First-principles data

Mo2SeS3, sheet | HSE06 (remark: doubtful: it includes the strain energy of another functional's geometry) | alloy formation energy referenced to the corresponding MoS2 and MoSe2 sheets 2.341 meV/atom
Hf3TiO8 (space group I-42m), neutral Ti-on-Hf antisite defect (8-fold site), calculated in a cell of 24 atoms | HSE03 | computed largest gap near EF 3.707 eV | computed HOMO-LUMO energy gap ΔEHL 3.707 eV
KNa2SbS4(001) surface (space group I-42m), 11.7 Å thick | HSE06@PBE | computed band gap 3.32 eV
ScGaN2 (space group Imma), neutral vacancy on the Ga sublattice (site 1 of 2), calculated in a cell of 32 atoms | r²SCAN | average displacement of first-nearest-neighbor atoms away from the defect site 0.105 Å | maximum change in position of a host atom 0.258 Å
zirconium chloronitride (space group R-3m) | LDA | computed largest gap near EF 1.676 eV | computed HOMO-LUMO energy gap ΔEHL 1.676 eV; vs measured: band gap = 3.0 eV
Ti3Pd5(110) surface (space group P4/mmm), 9.3 Å thick | r²SCAN | workfunction 4.38 eV
Ti3CN2 (space group P-3m1) | GGA-PBEsol | bulk modulus 288 GPa
corundum-type indium sesquioxide(0001) surface (space group R-3c), 9.8 Å thick | GGA-PBE | surface formation energy 1.04 J m⁻²
NaCuO2 (space group C2/m) | GGA-PBE | length of lattice vector a 6.635 Å | lattice parameter b 2.773 Å | cell parameter along the c axis 6.139 Å | conventional unit cell angle β 120.4 deg; vs measured: a = 6.351, b = 2.747, c = 6.103 Å (powder, time-of-flight neutron diffraction, on the paper's own axes)
NaCl-type cadmium(II) selenide | PET-OMAD-S (machine-learned potential) | volume per atom 22.3 Å³ per atom; vs measured: CdSe (P63mc): volume = 28.05 Å³/atom (diffraction)
Ta2NbC3 (space group C2/m), (100) surface, 6.7 Å film | PET-OMAD-S (machine-learned potential) | surface formation energy 1.61 J m⁻²
Sc2InN3(10-10) surface (space group P-3m1), 8.4 Å thick | GGA-PBEsol | ionisation energy 3.73 eV
Nb3B2 (space group P4/mbm) | WC | computed band gap 0.00 eV; vs measured: band gap = 0 eV (metallic, no gap)
Ga2PSb(110) surface (space group Pmn21), 10.7 Å thick | HSE03 | ionisation energy 5.13 eV
Ba2ZnWO6 (space group Fm-3m) | r²SCAN | crystallographic density Dx 7.639 g/cm³ | avg. NN distance rNN 2.143 Å | length of lattice vector a 8.138 Å | average distance between Ba and its 12 nearest neighbours 2.879 Å; vs measured: a = 8.122 Å (experimental value quoted from Iwakura et al.)
Sr2AgAuP2 (space group P-6m2), neutral P-on-Au antisite, 24-atom cell | GGA-PBE | average displacement of first-nearest-neighbor atoms away from the defect site 0.121 Å | maximum change in position of a host atom 0.156 Å
Hf2TiN3(10-10) surface (space group P-3m1), 8.2 Å thick | PET-MAD-S 1.6 (machine-learned potential) | surface formation energy 2.82 J m⁻²
Ti2AlN MAX phase | GGA-PBE | heat of formation -1.17 eV per atom
stannic sulfide, neutral S-on-Sn antisite defect in a sheet, calculated in a cell of 36 atoms | GGA-PBE | ionisation energy 6.93 eV
HfVNiSi2 (space group I-4m2) | GGA-PBE (remark: doubtful: it includes the strain energy of another functional's geometry) | heat of formation -0.50 eV per atom
Ca2MgCdF8 (space group Pmm2) | GGA-PBE (remark: doubtful) | hole conductivity effective mass (directional harmonic mean) 3.332 m₀ | maximum zone-centre phonon frequency ω_max of the modelled cell 419.9 cm-1
In4GaBP3As3 (space group Cm) | LDA (remark: doubtful: the gap is so narrow that the bands may be inverted) | hole conductivity effective mass (directional harmonic mean) 0.054 m₀
Al4As3P (space group P-43m), neutral H interstitial, 32-atom supercell, elemental reference states | GGA-PBE (remark: doubtful: it includes the strain energy of another functional's geometry) | E_f 2.11 eV
MgZnSn2O6 (space group R3) | r2SCAN+D3(BJ) | me* 0.26 m₀